We ran r2SCAN+U shifted to the HSE06 gap on Ca2TiVO6 in #11 and found that its calculated absorption onset relative to the band gap is 0.27 eV, its direct absorption onset at α = 10 μm⁻¹ is 3.76 eV, its optical absorption coefficient for vertical transitions at a wavelength of 589 nm is 0.00 per μm and its η_max of an ideal 0.5 μm thick solar cell (direct transitions only) is 12.1 %.

We ran r2SCAN+rVV10 on Ca2LaInTe4 in #10 and found that its Ca 3d PDOS at E_F (states/eV/Ca atom) is 0.022, its La 5d PDOS at E_F (states/eV/La atom) is 0.079, its La 4f PDOS at E_F (states/eV/La atom) is 0.003, its In 5s PDOS at E_F (states/eV/In atom) is 0.064, its In 5p PDOS at E_F (states/eV/In atom) is 0.001 and its Te 5s PDOS at E_F (states/eV/Te atom) is 0.001.

Experimentally, FeS (P-62c) has a formation enthalpy of -101.4 kJ/mol, or -0.5255 eV/atom (powder, oxide melt solution calorimetry). We ran r2SCAN meta-GGA on troilite iron monosulfide and found that its enthalpy of formation is -0.51 eV/atom.

We ran r2SCAN meta-GGA on Ca2CePaP4 in P2/m and found that its cerium site moment is 0.83 μ_B and its protactinium site moment is 0.04 μ_B.

When U2Co3Si5 in #72 is calculated with r2SCAN meta-GGA, the cell volume per atom is 14.8 Å³ per atom.

We ran r2SCAN meta-GGA on Ti3NbCo2 in #123 and found that its d(log moment)/d(log volume) is 1.81 and its bulk modulus is 152 GPa.

We ran r2SCAN meta-GGA on SrInAlF6 in #149 and found that its F-site V_zz is 6.27 ×10²¹ V/m² and its η_Q(F) is 0.32.

When Zr6NiIr5 in Immm is calculated with r2SCAN meta-GGA, the density of states at the Fermi level with spin-orbit coupling is 0.64 per eV per atom and the cohesive energy with SOC is 6.62 eV/atom.

When Rb2SrHgCl6 in #14 is calculated with r2SCAN+rVV10, the closest Hg–Cl contact distance is 2.64 Å, the closest Sr–Cl contact distance is 2.84 Å and the closest Rb–Cl contact distance is 3.26 Å.

We ran r2SCAN+rVV10 shifted to the HSE06 gap on Tc(HF2)F4 in #2 and found that its 589 nm refractive index along an indicatrix axis inclined at 34° to a is 1.57, its refractive index at 589 nm for light polarized at 41° to b is 1.84 and its n (λ = 589 nm, E at 39° to c) is 1.86.

We ran r2SCAN meta-GGA on CaY4Al5 in #123 (remark: metallic, and in good metals electrons carry most of the heat) and found that its Pugh ratio (K/G) is 1.62, its compressional wave velocity is 5.38 km/s, its S-wave velocity V_S is 3.13 km/s, its average acoustic velocity is 3.47 km/s, its Θ_D is 360 K and its glass limit of κ_lat is 0.78 W/m-K.

We ran r2SCAN shifted to the HSE06 gap on FrLi2H3 in #63 and found that its direct absorption onset at α = 1 μm⁻¹ is 4.29 eV, its calculated absorption onset relative to the band gap is 0.05 eV, its direct absorption onset at α = 10 μm⁻¹ is 4.92 eV, its optical absorption coefficient for vertical transitions at a wavelength of 589 nm is 0.00 per μm and its η_max of an ideal 0.5 μm thick solar cell (direct transitions only) is 0.0 %.